r2SCAN+rVV10 gives Co4I3Br9 [R32] an average volume per atom of 32 Å3/atom. rev-vdW-DF2 predicts that antimony telluride iodide [C2/m, monoclinic] has an average volume per atom of 35 Å3/atom. Experiment gives it a volume of 34.63 Å³/atom (diffraction). r2SCAN+rVV10 predicts that rubidium tetrahydroborate [Fm-3m, cubic] has an average volume per atom of 14 Å3/atom. HSE06 predicts that half-Heusler titanium nickel stannide has an average volume per atom of 17 Å3/atom. As measured, TiNiSn (F-43m) has a volume of 17.47 Å³/atom (diffraction). r2SCAN predicts that MgTiNi2Bi2 [P-4m2] has an average volume per atom of 19 Å3/atom. LDA predicts that ordered W0.5Mo0.5NiIr [P21/m, monoclinic] has an average volume per atom of 13 Å3/atom. r2SCAN gives silver tantalate [Pnma, orthorhombic] an average volume per atom of 12 Å3/atom. In experiments on AgTaO3 (R3c), the volume is 12.10 Å³/atom (diffraction). PBE gives ThIrAl [Pnma] an average volume per atom of 21 Å3/atom. optB86b-vdW gives GeAs4Te7 [P3m1, trigonal] an average volume per atom of 28 Å3/atom. r2SCAN gives CaAlAcO4 [I4mm] an average volume per atom of 13 Å3/atom. r2SCAN predicts that barium titanium trisulfide [R-3m, rhombohedral] has an average volume per atom of 23 Å3/atom. In the lab, BaTiS3 (P63/mmc) shows a volume of 22.92 Å³/atom (diffraction). PBE predicts that cesium hexachloroselenate(IV) [Fm-3m, cubic] has an average volume per atom of 34 Å3/atom. In the lab, Cs2SeCl6 (Fm-3m) shows a volume of 30.00 Å³/atom (diffraction). r2SCAN+U+rVV10 gives CaMn2O4 [Ama2] an average volume per atom of 11 Å3/atom. Experimentally, CaMn2O4 (Pbcm) has a volume of 10.64 Å³/atom (2 K, diffraction). r2SCAN+D4 gives LiOH·3H2O [Pm] an average volume per atom of 6 Å3/atom. HSEsol predicts that Cs2CuAuBr6 [I4/mmm, tetragonal] has an average volume per atom of 32 Å3/atom. r2SCAN+U+rVV10 gives CoThI6 [C2, monoclinic] an average volume per atom of 40 Å3/atom. HSE06 gives RbSnBr2F [Cm, monoclinic] an average volume per atom of 35 Å3/atom. r2SCAN+rVV10 predicts that InGe2I4Cl [Fmm2] has an average volume per atom of 34 Å3/atom. r2SCAN+rVV10 gives BiInSe3 [R3m] an average volume per atom of 27 Å3/atom. r2SCAN predicts that Ni2PtGe [I4/mcm] has an average volume per atom of 13 Å3/atom. r2SCAN+rVV10 gives Cs2LiScCl6 [P-3m1, trigonal] an average volume per atom of 27 Å3/atom. Experimentally, Cs2LiScCl6 (R-3m) has a volume of 27.66 Å³/atom (diffraction). HSE06 gives MnPtF6 [R-3] an average volume per atom of 14 Å3/atom. In experiments on it, the volume is 13.30 Å³/atom (diffraction). PBE gives Cd3Mn5O12 [P1, triclinic] an average volume per atom of 11 Å3/atom. r2SCAN gives TiGaAlGe [I-4m2, tetragonal] an average volume per atom of 15 Å3/atom.